compound, space group, case, method, remark, result, measured
wurtzite AlN, -, "substitutional C on the N site, substitution level 1/18", PBE+D4, -, largest local magnetic moment (spin contribution) 0.280 μB, -
PbF₂, Immm, "substitutional Ga on the Pb site, biaxial ε_∥ = +1.6% on (110), doping level 1/8", DFT-PBEsol, -, largest local magnetic moment (spin contribution) 0.343 μB, -
VCrO2Cl2, -, sheet, DFT-PBEsol, -, largest local magnetic moment (spin contribution) 2.876 μB, -
MnBi₂Te₄, R3̄m, "atomically thin sheet, 1L nanosheet", DFT (LDA), -, largest local magnetic moment (spin contribution) 4.563 μB, -
rhombohedral FeF3, R-3c, -, DFT-PBEsol, not the ground state, largest local magnetic moment (spin contribution) 4.214 μB, "ordered moment 4.45 μB (rhombohedral, for Fe, neutron diffraction)"
Ni₂O₃, R3̄c, "(0001) facet, film thickness 8.8 Å", DFT-PBE, -, largest local magnetic moment (spin contribution) 1.236 μB, -
CrSiTe₃, R3̄, -, DFT-HSE06, -, largest local magnetic moment (spin contribution) 3.483 μB, "ordered moment 2.8 μB (rhombohedral van der Waals layered, single crystal, for Cr, 2 K, isothermal magnetization)"
Fe₄AlGaO₈, F4̄3m, -, DFT-PBEsol, -, largest local magnetic moment (spin contribution) 3.643 μB; ΔE_mix vs. Fd3̄m Fe₂AlO₄ and Fd3̄m Fe₂GaO₄ 0.123 meV atom⁻¹, -
B1 MgS, -, "neutral Mg vacancy, 54 atoms per supercell", PBE+D3(BJ), -, largest local magnetic moment (spin contribution) 0.002 μB, -
InAl₆P₇, Cm, "neutral Al vacancy (site 3 of 6), 42 atoms per supercell", DFT-PBEsol, -, largest local magnetic moment (spin contribution) 0.227 μB, -
Si₁₂CN₁₅, Pm, -, DFT (LDA), -, largest local magnetic moment (spin contribution) 0.353 μB, -
MnS, I-4m2, -, r²SCAN+rVV10, -, largest local magnetic moment (spin contribution) 4.124 μB, "MnS (α, Fm-3m): ordered moment 5 μB (for Mn, low temperature, neutron diffraction)"
β-AlH₃, -, "neutral Al vacancy, 64 atoms per supercell", r²SCAN+D3(BJ), -, largest local magnetic moment (spin contribution) 0.057 μB, -
Cr2SeTe, P4mm, "sheet, 3 layers", rev-vdW-DF2, -, largest local magnetic moment (spin contribution) 0.373 μB, -
ScInN₂, R3̄m, "neutral In vacancy, 28 atoms per supercell", mBJ, -, largest local magnetic moment (spin contribution) 0.381 μB, -
Ga₅AlP₆, P3m1, "substitutional Sn on the Ga site (site 3 of 5), 20% Sn doping", DFT-r2SCAN, -, largest local magnetic moment (spin contribution) 0.192 μB, -